Calculated properties

At the PET-MAD-S 1.6 (machine-learned potential) level, Pd3Cs2S4 (#69) shows an energy of formation of -0.9 eV per atom.
At the PW91 level, BiTeCl (#186) (remark: doubtful: it includes the strain energy of another functional's geometry) shows an energy of formation of -0.6 eV per atom. As measured, it has a formation enthalpy of -165.2 kJ/mol (298 K, from decomposition vapour pressure data).
According to PET-OMat-S+D3(BJ) (machine-learned potential), GaScS3 (#156) has an energy of formation of -1.4 eV per atom.
At the PET-MAD-S 1.6+D3(BJ) (machine-learned potential) level, Be2PI (#160) shows an energy of formation of -0.3 eV per atom.